First-principles data

When Hf_{Sn} (site 1 of 2) in ordered SnSi₁.₅Ge₀.₅N₄ (Pm, no. 6) (1 in every 4 substituted) is calculated with PBEsol, the theoretical maximum gap around the Fermi energy is 2.062 eV and the theoretical ε(lowest unoccupied) − ε(highest occupied) is 2.062 eV.

When a neutral Sb vacancy (next to 1 Al and 3 In) in InAlSb2 (R3m) (28-atom cell) is calculated with PBE+D4 (remark: doubtful), the M_tot per cell is 0.002 Bohr magnetons and the maximum site-projected spin moment is 0.000 Bohr magnetons.

When LaYO3 (P3m1) is calculated with PBE (remark: doubtful: it includes the strain energy of another functional's geometry), the formation energy is -3.38 eV atom⁻¹.

When the (0 0 1) surface plane of cubic V₄GaS₈ (film thickness 9.8 Å) is calculated with PBEsol, the maximum site-projected spin moment is 1.393 Bohr magnetons.

We ran PBE on Co_{Ga} in InGaNSb (R3m, no. 160) (1 in every 7 substituted) and found that its substitution energy E_sub is -0.12 eV.

We ran r2SCAN+D3(BJ) on a sheet of β-GaSe (P63/mmc) (2 layers) and found that its ionization potential (IP) is 5.77 eV. Experiment gives GaSe (P-6m2) an ionisation energy of 5.4 eV (ultraviolet photoemission in ultrahigh vacuum).

When neutral V_{Mo} in 2H-MoSe₂ (24-atom simulation cell, +3.6% equibiaxial strain parallel to (0001)) is calculated with rev-vdW-DF2, the average outward breathing displacement of the defect's nearest neighbours is -0.001 Å and the maximum host-atom displacement is 0.028 Å.

We ran PBE on P_{B} in orthorhombic CrB (1 in every 12 substituted) (remark: doubtful: it includes the strain energy of another functional's geometry) and found that its substitution energy E_sub is 1.63 eV.

When Pt substituting for Cu in Heusler ScCu2In (Fm-3m) (1 in 16) is calculated with PBEsol, the lattice parameter a is 6.334 Å, the mean dopant–neighbour distance over the 8 closest atoms is 2.770 Å and the relative change in volume per atom is 0.802 %.

We ran r2SCAN on the (0 1 0) surface plane of petříčekite (CuSe₂) (film thickness 9.2 Å) (remark: doubtful: it includes the strain energy of another functional's geometry) and found that its surface energy σ is 0.18 J/m^2.

When the (112̄0) surface plane of ordered Ga₀.₂Al₀.₈P₀.₆Sb₀.₄ (R3m, no. 160) (film thickness 8.1 Å) is calculated with HSE06, the theoretical energy gap is 1.46 eV.

When a slab cut parallel to the (010) plane of Sc₂Pt₃Si₂ (thickness ≈ 13 Å, Hf substituted for the outermost Sc) is calculated with r2SCAN, the theoretical energy gap is 0.00 eV.